Computed values

Calculations on ordered Zr0.125Ti0.875N [P2/m] (uniaxially strained by +1.2% along [001]) with DFT-PBEsol yield a volume per atom of 9.7 Å³/atom. With DFT-r2SCAN, we obtain for Nb4VC5 [R-3m] a volume per atom of 10.8 Å³/atom. With DFT-PBEsol, we obtain for Pt2Si3 [P63/mmc] a volume per atom of 15.8 Å³/atom. With DFT-PBEsol, we obtain for LiNiZn2 [Fm-3m] a volume per atom of 12.1 Å³/atom. Calculations on auricupride (AuCu3) (+1.6% (001) biaxial strain) with DFT-PBE yield a volume per atom of 13.7 Å³/atom. Experiment gives unstrained AuCu3 (Pm-3m) a volume of 13.08 Å³/atom (diffraction). With DFT-PBEsol, we obtain for B5N2P3 [Imm2] (+1% (010) biaxial strain) a volume per atom of 9.3 Å³/atom. With MEAM (force field), we obtain for MnCo3 [P4/mmm] a volume per atom of 11.2 Å³/atom. With PET-MAD-S 1.6 (machine-learned potential), we obtain for Au3CuSn4 [P-3m1] (uniaxially strained by +1.6% along [1-100]) a volume per atom of 21.9 Å³/atom. With PBE+D3(BJ), we obtain for Zr2Br3Cl5 [P1] (-2% biaxial strain in the (001) plane) a volume per atom of 28.9 Å³/atom. Calculations on ordered Zn0.2Hg0.8S [I-4m2] with Stillinger-Weber (force field) yield a volume per atom of 24.0 Å³/atom. Calculations on half-Heusler TiNiGe [F-43m] with DFT-PBE yield a volume per atom of 15.2 Å³/atom. Calculations on PbSrSn2O6 [P-6m2] with LAK yield a volume per atom of 15.5 Å³/atom. Calculations on TiCoAl2 [Fm-3m] with MACE-MPA-0 (machine-learned potential) yield a volume per atom of 13.7 Å³/atom. With DFT-PBEsol, we obtain for ScGe2TaO6 [Fm-3m] (under 4.5 GPa) a volume per atom of 12.4 Å³/atom. With PET-OMat-S (machine-learned potential), we obtain for Ge5SiN8 [F-43m] (+4.5% uniaxial strain along [111]) a volume per atom of 10.3 Å³/atom. With DFT-PBEsol, we obtain for Cs3BrI2 [P4/mmm] (+0.5% (001) biaxial strain) a volume per atom of 43.7 Å³/atom. With PET-OMAD-S (machine-learned potential), we obtain for Zr3WRu2Si3 [Amm2] (+3% (001) biaxial strain) a volume per atom of 16.4 Å³/atom. Calculations on Sc2Y3In3O12 [R3] with DFT-PBEsol yield a volume per atom of 13.0 Å³/atom. Calculations on tetragonal BaTiO3 (uniaxially strained by -2.4% along [110]) with rigid-ion Morse (force field) (remark: doubtful) yield a volume per atom of 12.7 Å³/atom. When unstrained BaTiO3 (P4mm) is measured, the volume is 12.81 Å³/atom (298 K, diffraction). With DFT-PBEsol, we obtain for Li2CoCl4 [Cmmm] a volume per atom of 18.3 Å³/atom. Calculations on WPtPd [Imm2] (-3.6% (001) biaxial strain) with DFT-PBEsol yield a volume per atom of 14.2 Å³/atom. With PBE+U, we obtain for Sb2Fe2Al2O9 [Pbam] a volume per atom of 13.2 Å³/atom. With SevenNet-0 (machine-learned potential), we obtain for Pb2SbTaO6 [Amm2] a volume per atom of 19.3 Å³/atom. With MACE-MPA-0 (machine-learned potential), we obtain for AuZn2Ga2 [Ccc2] (remark: doubtful: it relaxed to a cell whose proportions differ from the given one's by over 8%) a volume per atom of 18.3 Å³/atom.